Computed values

compound; space group; case; theory; remark; result; measured
MnP-type PtGe; Pnma; +0.75% biaxial strain in the (100) plane; r²SCAN; -; "density of states within about 0.2 eV of the Fermi level 0.248 states/eV per atom; energy relative to the unstrained cell 1.163 meV/atom; mean in-plane stress, positive in tension 1.541 GPa"; -
Cu3 Mg1 Ni2; #191; -; GGA-PBEsol; -; "density of states within about 0.2 eV of the Fermi level 0.519 states/eV per atom; shear modulus (Hill average) 66.71 GPa; Young's modulus (Hill average) 172.6 GPa; elastic constant C11 219.2 GPa; elastic constant C12 96.94 GPa; elastic constant C13 85.12 GPa"; -
Ca1 Pt2 Y1; #123; uniaxially strained by +0.75% along [001]; MS0; -; "density of states within about 0.2 eV of the Fermi level 0.423 states/eV per atom; energy relative to the unstrained cell 0.407 meV/atom; uniaxial stress, positive in tension 0.624 GPa"; -
Ba2CdCu; R3m; -; TASK; -; "density of states within about 0.2 eV of the Fermi level 0.864 states/eV per atom; mean Fermi velocity 3.845 10⁵ m/s"; -
Ba1 Ga2 Pd2 Sc1; #164; at the lattice parameters of BaYPd2Ga2; optB88-vdW; -; density of states within about 0.2 eV of the Fermi level 0.832 states/eV per atom; -
Ga1 Ti2; #63; -; GGA-PBEsol; -; density of states within about 0.2 eV of the Fermi level 1.009 states/eV per atom; -
Gd3 O1 Sc1; #221; at a pressure of 4.5 GPa; GGA-PBEsol; not the ground state; "density of states within about 0.2 eV of the Fermi level 0.903 states/eV per atom; spin polarisation near the Fermi level -26.61 %; largest spin moment on one atom 6.924 μB"; -
Hf1 O1 Zr1; #156; +2.4% [0001]/[1-100] shear strain; r2SCAN+D3(BJ); -; "density of states within about 0.2 eV of the Fermi level 0.246 states/eV per atom; mean Fermi velocity 6.216 10⁵ m/s; Drude plasma energy (mean over directions) 4.255 eV; resistivity times mean free path, ρλ (mean over directions) 18.53 10⁻¹⁶ Ω m²; energy relative to the unstrained cell 3.211 meV/atom; shear stress 2.735 GPa"; -
YNiHgGe2; I-4m2; on the lattice of YNiHgSi2; LDA (VWN); -; density of states within about 0.2 eV of the Fermi level 0.249 states/eV per atom; -
NbIrP; P-62m; -; WC; -; density of states within about 0.2 eV of the Fermi level 0.688 states/eV per atom; -
Al1 Cu1 Pd2; #225; -; r2SCAN+rVV10; -; "density of states within about 0.2 eV of the Fermi level 0.397 states/eV per atom; mean Fermi velocity 7.644 10⁵ m/s"; -
N5 Nb1 Ta2 V2; #156; -; r2SCAN+SOC; -; density of states within about 0.2 eV of the Fermi level 0.058 states/eV per atom; -
Ca1 Ge1 Pt1; #44; at a pressure of 3 GPa; HSE; -; density of states within about 0.2 eV of the Fermi level 0.298 states/eV per atom; -
As2 Sc3; #166; -; GGA-PBEsol; -; "density of states within about 0.2 eV of the Fermi level 0.831 states/eV per atom; shear modulus (Hill average) 27.67 GPa; Young's modulus (Hill average) 72.89 GPa; elastic constant C11 122.5 GPa; elastic constant C12 35.30 GPa; elastic constant C13 41.70 GPa"; -
Ir; -; biaxially strained by +1.6% in the (111) plane, cell otherwise fixed; GGA-PBEsol; -; "density of states within about 0.2 eV of the Fermi level 0.968 states/eV per atom; mean Fermi velocity 7.528 10⁵ m/s; Drude plasma energy (mean over directions) 10.42 eV; Drude plasma energy (in the basal plane) 10.42 eV; Drude plasma energy (along c) 10.41 eV; resistivity times mean free path, ρλ (mean over directions) 3.761 10⁻¹⁶ Ω m²"; Ir (Fm-3m): product of resistivity and mean free path = 3.8 10⁻¹⁶ Ω m² (film, 295 K, by Fuchs' model, Fuchs-Sondheimer fit of resistivity against thickness)
Fe3GaAl2; P4/mmm; -3.6% biaxial strain in the (001) plane, other dimensions held; GGA-PBEsol; -; "density of states within about 0.2 eV of the Fermi level 1.021 states/eV per atom; spin polarisation near the Fermi level -65.82 %; largest spin moment on one atom 0.714 μB; energy relative to the unstrained cell 43.82 meV/atom; mean in-plane stress, positive in tension -18.52 GPa"; -
TaNb2VN4; Pmm2; -; TM; -; density of states within about 0.2 eV of the Fermi level 0.082 states/eV per atom; -
Al3 B2 P4 Sb1; #160; at the lattice parameters of Al3B2As4Sb; DFT-LDA; -; density of states within about 0.2 eV of the Fermi level 0.127 states/eV per atom; -
Pd2 Pt1 Sn1; #123; -4.5% biaxial strain parallel to (001); vdW-DF2; -; "density of states within about 0.2 eV of the Fermi level 0.195 states/eV per atom; mean Fermi velocity 2.975 10⁵ m/s; energy relative to the unstrained cell 41.94 meV/atom; mean in-plane stress, positive in tension -8.752 GPa"; -
Zn4Pd2GaAl; P-6m2; -; LAK; -; density of states within about 0.2 eV of the Fermi level 0.221 states/eV per atom; -
Pt2 S2 Se4 Ti1; #156; -; optB88-vdW; -; density of states within about 0.2 eV of the Fermi level 0.189 states/eV per atom; -
Zr4Au3In; P4/mmm; -; r²SCAN; -; density of states within about 0.2 eV of the Fermi level 0.964 states/eV per atom; -
Hf2 Se3 Te1; #156; uniaxially strained by -0.75% along [1-100]; rVV10; -; "density of states within about 0.2 eV of the Fermi level 0.205 states/eV per atom; energy relative to the unstrained cell 0.483 meV/atom; uniaxial stress, positive in tension -0.649 GPa"; -
Au1 Hf1 Pd2; #139; -; HISS; -; "density of states within about 0.2 eV of the Fermi level 0.248 states/eV per atom; mean Fermi velocity 7.810 10⁵ m/s"; -